Calculated properties

tungsten(VI) oxide (Pbcn)
functional: r2SCAN+rVV10+SOC
volume: 13.1 Å³ per atom
experiment: WO3 (P21/c): volume = 13.22 Å³/atom (diffraction)

AlGa₂P₂Sb (I4̄m2), under 3 GPa pressure
functional: r²SCAN
lowest zone-center optical phonon frequency (negative if imaginary): 67.91 cm^-1
Tr(κL)/3 at 300 K: 24.83 W/(m·K)
basal-plane (⊥ c) lattice thermal conductivity at T = 300 K: 28.44 W/(m·K)
orientation-averaged phonon thermal conductivity at 300 K for isotopically pure material: 25.35 W/(m·K)

MnCo3Ga4 (P4/mmm), +2% uniaxial strain along [001]
functional: HSE06
calculated band gap: 0.00 eV

fluorite-type CoSi2 (Fm-3m), -1% biaxial strain in the (111) plane
functional: SCAN+rVV10
average DOS within approximately ±0.2 eV of the Fermi level: 0.320 states/eV per atom
Fermi-surface average of vF: 7.875 10⁵ m/s
strain energy Es: 2.442 meV atom⁻¹
mean in-plane stress σ∥ (positive = tensile): -3.248 GPa

Mg2Zn4Se5Te (P3)
functional: HSE06
θD^el: 252.4 K

ZnSr₂As₂ (P3m1)
functional: PET-OMat-S (machine-learned potential)
elastic constant C44: 11.04 GPa
isotropic Poisson ratio (VRH): 0.271
longitudinal wave velocity of the polycrystalline aggregate: 3.522 km/s
S-wave velocity of the polycrystalline material: 1.974 km/s
θD^el: 210.2 K

InV₂N (P6₃/mmc)
functional: GGA-PBEsol
lowest zone-center optical phonon frequency (negative if imaginary): 68.34 cm^-1
phonon resistivity ρph perpendicular to c at T = 300 K: 27.28 μΩ·cm
c-axis electron-phonon resistivity at 300 K: 59.06 μΩ·cm
electron-phonon coupling strength λ: 0.491
electron mean free path at 300 K: 3.409 nm

ordered RbCl₀.₂I₀.₈ (Immm)
functional: GGA-PBEsol
direction-averaged hole mass mh (harmonic mean): 1.247 m_0
G_VRH: 5.73 GPa
Young's modulus E in the Hill approximation: 14.76 GPa
isotropic Poisson ratio (VRH): 0.287
longitudinal wave velocity of the polycrystalline aggregate: 2.334 km/s

SnGe3C2 (P3m1), -0.8% biaxial strain in the (0001) plane
functional: PET-OMAD-S (machine-learned potential)
volume: 16.5 Å³ per atom

RbCs₂Br₃ (P3̄m1)
functional: mBEEF
formation energy: -2.09 eV/atom

InAlSi2 (P4/mmm)
functional: LDA
lowest zone-center optical phonon frequency (negative if imaginary): 70.30 cm^-1

WC-type NbN (P-6m2)
functional: PET-OMAD-S (machine-learned potential)
G_VRH: 186.9 GPa
Young's modulus E in the Hill approximation: 463.0 GPa
elastic constant C11: 511.3 GPa
elastic constant C12: 173.3 GPa
elastic constant C13: 156.0 GPa
elastic constant C33: 679.9 GPa
experiment: NbN (hexagonal epsilon-NbN, P63/mmc): shear modulus = 200.5 GPa (ceramic, 300 K, ultrasonic interferometry); NbN (phase not stated): Young's modulus = 493 GPa